Calculated properties

In experiments on NaOH (P21/m), the volume is 10.98 Å³/atom (diffraction). PBE gives sodium hydroxide (Pnma) an atomic volume of 12.7 Å³/atom.
PBEsol+DMFT at 600 K predicts that CaFe4Au3O12 (Im-3) (double counting: following, kelvin: 600) has a relative DMFT spectral weight of the magnetic ions at the poorer gap edge (taken as 0 for no gap or a gap set by a wide band) of 0.0 %.
r2SCAN+rVV10 gives KMn4AsSe3 (Cmcm) a magnetic moment of 0.00 μB per atom.
r2SCAN predicts that KVO3·H2O (Pnma) has a magnetic moment of 0.00 μB per atom.
PBE predicts that Cu7S8 (R-3m) has an atomic volume of 17.4 Å³/atom.
r2SCAN gives Ba8PdTe5O24 (R3m) a calculated density of 6.12 g cm⁻³ and a cohesive energy of 4.67 eV atom⁻¹.
the learned potential PET-MAD, at its own relaxed structure and not DFT's gives Cs6PdSbBr (P-6) a volume V from ML-potential-only geometry optimization of 49.26 Å³/atom, a ML-potential formation energy at its own relaxed geometry of -0.648 eV atom⁻¹ and an E_hull (ML potential only, no DFT relaxation) of 53 meV atom⁻¹.
HSE06 predicts that GeO2 (Cmmm) has a magnetic moment of 0.00 μB per atom.